Task: estimate the r2SCAN meta-GGA result for trigonal Au2 Cu1 Pt3 in P-3m1.
Answer: a-axis lattice constant 2.787 Å, c-axis length 13.77 Å, D_calc 18.69 g cm⁻³, ⟨dNN⟩ 2.700 Å, shortest center-to-vertex distance in the Cu coordination polyhedron 2.614 Å and first-shell Cu bond distance (max.) 2.787 Å

Q: What does r²SCAN+D3(BJ) give for trigonal S3 Se2 Te1 Zr3 in P3m1 (-2.4% (0001) biaxial strain)?
A: The a-axis lattice constant is 3.662 Å, the c-axis length is 18.62 Å, the D_calc is 5.033 g cm⁻³, the ⟨dNN⟩ is 2.625 Å, the shortest center-to-vertex distance in the Se coordination polyhedron is 2.639 Å and the first-shell Se bond distance (max.) is 2.681 Å.

Q: What does r2SCAN meta-GGA give for monoclinic Al3 As1 Ga1 N3 in Pm (uniaxial strain ∥ [100]: +0.8%)?
A: The a-axis lattice constant is 5.412 Å, the lattice parameter b is 3.318 Å, the c-axis length is 5.879 Å, the D_calc is 4.209 g cm⁻³, the ⟨dNN⟩ is 1.967 Å and the shortest center-to-vertex distance in the N coordination polyhedron is 1.861 Å.

Q: What does r2SCAN meta-GGA give for Au2Ge2BiSb in Pm (-1% uniaxial strain along [001])?
A: The a-axis lattice constant is 5.034 Å, the D_calc is 10.62 g cm⁻³, the ⟨dNN⟩ is 2.693 Å, the shortest center-to-vertex distance in the Ge coordination polyhedron is 2.600 Å and the first-shell Ge bond distance (max.) is 2.659 Å.

Q: What does r2SCAN meta-GGA give for cubic potassium auride oxide in Pm-3m?
A: The a-axis lattice constant is 5.229 Å, the D_calc is 3.837 g cm⁻³ and the ⟨dNN⟩ is 2.831 Å.
As measured, it has a = 5.24 Å (diffraction).

Task: estimate the r2SCAN meta-GGA result for tetragonal Ba1 Sc1 Sn1 in P4/nmm.
Answer: a-axis lattice constant 5.042 Å, c-axis length 8.085 Å, D_calc 4.863 g cm⁻³ and ⟨dNN⟩ 3.228 Å

Q: What does HSE06 hybrid DFT give for cubic Bi1 Rh1 Se1 in P2_13?
A: The a-axis lattice constant is 6.295 Å, the D_calc is 10.41 g cm⁻³, the ⟨dNN⟩ is 2.589 Å and the Se–neighbour distance averaged over the 4 closest atoms is 2.591 Å.
When Bi1 Rh1 Se1 (P213) is measured, a = 6.283 Å (pyrite type, 298 K, ordered) and the density is 10.47 g/cm³ (pyrite type, 298 K, ordered, X-ray density).

Task: estimate the r2SCAN meta-GGA result for Ti4CN in Cmmm.
Answer: a-axis lattice constant 7.030 Å, lattice parameter b 7.032 Å, c-axis length 3.078 Å, D_calc 4.747 g cm⁻³, ⟨dNN⟩ 2.088 Å and Ti–neighbour distance averaged over the 3 closest atoms 2.095 Å

Q: What does r2SCAN meta-GGA give for tetragonal Au2 Si1 Te4 Zn1 in I-4?
A: The a-axis lattice constant is 6.215 Å, the c-axis length is 12.10 Å, the D_calc is 7.093 g cm⁻³ and the ⟨dNN⟩ is 2.615 Å.

Q: What does r2SCAN meta-GGA give for orthorhombic Ba2 O3 Sr1 in Cmcm?
A: The a-axis lattice constant is 11.21 Å, the lattice parameter b is 6.398 Å, the c-axis length is 6.464 Å, the D_calc is 5.877 g cm⁻³, the ⟨dNN⟩ is 2.629 Å and the shortest center-to-vertex distance in the O coordination polyhedron is 2.581 Å.

Q: What does HSE06 hybrid DFT give for tetragonal Al1 N3 Sc2 in I4/mmm?
A: The a-axis lattice constant is 3.111 Å, the c-axis length is 12.99 Å, the D_calc is 4.199 g cm⁻³, the ⟨dNN⟩ is 2.085 Å, the shortest center-to-vertex distance in the Al coordination polyhedron is 2.064 Å and the first-shell Al bond distance (max.) is 2.199 Å.

Q: What does r2SCAN meta-GGA give for orthorhombic ordered Mg0.5Cd0.5S in Pmmn?
A: The a-axis lattice constant is 3.771 Å, the lattice parameter b is 5.330 Å, the c-axis length is 7.571 Å, the D_calc is 4.383 g cm⁻³ and the ⟨dNN⟩ is 2.622 Å.